PBE predicts that FePV (F4̄3m) has a formation energy of -0.72 eV atom⁻¹.
r²SCAN+rVV10 predicts that TcO2F3 (P21/c) has a formation energy of -1.92 eV atom⁻¹.
r2SCAN predicts that As₄Be₃K₂Si (C222) has a formation energy of -0.45 eV atom⁻¹.
PBEsol predicts that MgPd₂Sn₂ (P4̄m2) has a formation energy of -0.26 eV atom⁻¹.
r2SCAN gives Ir4ZnB3 (Pmmm) a formation energy of -0.30 eV atom⁻¹.
r²SCAN+rVV10 predicts that Ge₃Li₂N₄O (Cm) has a formation energy of -0.81 eV atom⁻¹.
r2SCAN gives tetragonal LiO₂Y a formation energy of -3.15 eV atom⁻¹.
r2SCAN predicts that Ca2Au2PbBi (P3m1) has a formation energy of -0.72 eV atom⁻¹.
r²SCAN+rVV10 predicts that AgAlTe₂ (I4̄2d) has a formation energy of -0.40 eV atom⁻¹.
r2SCAN predicts that AlN₅Ti₄ (R3m) has a formation energy of -1.83 eV atom⁻¹.
r2SCAN predicts that CuLiPd₂ (Fm3̄m) has a formation energy of -0.28 eV atom⁻¹.
r2SCAN gives NaPS₂ (C2/c) a formation energy of -0.78 eV atom⁻¹.
r2SCAN gives AuRb (Cmcm) a formation energy of -0.33 eV atom⁻¹.
r²SCAN+rVV10 predicts that As₂LuSc (R3̄m) has a formation energy of -1.66 eV atom⁻¹.
r2SCAN predicts that O₃SrTh (Pnma) has a formation energy of -3.63 eV atom⁻¹.
r2SCAN gives Pd3Pt5 (Cmcm) (no spin) a formation energy of 0.02 eV atom⁻¹.
r2SCAN gives Cd(OH)Br (P63mc) a formation energy of -1.14 eV atom⁻¹.
Experiment gives BiClS (Pnma) a formation enthalpy of -207.5 kJ/mol (powder, 298 K, decomposition pressure measurements). rev-vdW-DF2 predicts that demicheleite-(Cl) (BiClS) (Pnma) has a formation energy of -0.77 eV atom⁻¹.
PBEsol gives Cl₃GeRb (R3m) a formation energy of -1.36 eV atom⁻¹.
r2SCAN predicts that Sr2MnSi2O7 (P-421m) has a formation energy of -3.05 eV atom⁻¹.
r²SCAN+rVV10 gives Au₂Cl₄Zn (I4̄) a formation energy of -0.56 eV atom⁻¹.
r2SCAN predicts that AgCuNi₂Sn₄ (P3̄m1) has a formation energy of -0.09 eV atom⁻¹.
r2SCAN predicts that BBeLi (Pnma) has a formation energy of -0.13 eV atom⁻¹.
r²SCAN+rVV10 predicts that AsCsNa₂ (Fm3̄m) has a formation energy of -0.43 eV atom⁻¹.
r2SCAN gives Ba₃CaMoO₇ (P2₁/m) a formation energy of -2.92 eV atom⁻¹.
r²SCAN+rVV10 gives spinel Ga₂O₄Zn a formation energy of -2.07 eV atom⁻¹.
r2SCAN gives LiMg₂Zr (P4/mmm) a formation energy of 0.01 eV atom⁻¹.
r2SCAN gives Na2BaSiO4 (I-42m) a formation energy of -2.68 eV atom⁻¹.
r²SCAN+rVV10 predicts that CaS₄Sc₂ (Cmcm) has a formation energy of -2.29 eV atom⁻¹.
r²SCAN+U predicts that O₆WZn₃ (R3) has a formation energy of -1.88 eV atom⁻¹.
rev-vdW-DF2 predicts that Cl₆IrTl (R3̄) has a formation energy of -0.70 eV atom⁻¹.
r²SCAN+rVV10 predicts that K₂S₃Ti (C2/c) has a formation energy of -1.60 eV atom⁻¹.